Simulation summary

compound & space group & case & observed & method & remark & average volume per atom [Å³/atom] \\
\hline
CaZn$_{5}$As$_{4}$ & P-3m1, trigonal & - & - & BLYP & - & 21.1 \\
Pb$_{6}$SSe$_{4}$Te & P3m1, trigonal & +2.4% (0001) biaxial strain & - & SevenNet-0 (machine-learned potential) & - & 31.0 \\
Mg$_{2}$CdHgTe$_{4}$ & I-4, tetragonal & -1.5% (001) biaxial strain & - & PET-OMat-S (machine-learned potential) & - & 35.1 \\
FePb4 & P4/mcc & - & - & rVV10 & - & 28.3 \\
GeSb$_{2}$Se$_{2}$Te$_{2}$ & R-3m, rhombohedral & - & - & GGA-PBEsol & - & 26.0 \\
MoNi4 & I4/m & - & volume = 11.66 Å³/atom (diffraction) & r2SCAN+rVV10 & - & 11.2 \\
zinc nitride & P6$_{3}$/mmc, hexagonal & - & - & PBEsol+D3(BJ) & - & 11.3 \\
TaW$_{2}$ & Fd-3m, cubic & - & - & r²SCAN & - & 17.3 \\
Nb2MoRu4Ag & P4/mmm & - & - & rMS-RPBEl & - & 15.3 \\
RuCo$_{3}$Pt$_{2}$Ni$_{2}$ & P-4m2, tetragonal & at a pressure of 4 GPa & - & r²SCAN & doubtful & 12.3 \\
Ruddlesden–Popper Sr$_{3}$Ti$_{2}$O$_{7}$ & - & - & volume = 12.92 Å³/atom (diffraction) & PET-OMat-S+D3(BJ) (machine-learned potential) & - & 13.0 \\
carbon disulfide & Cmce, orthorhombic & - & - & rVV10 & - & 24.6 \\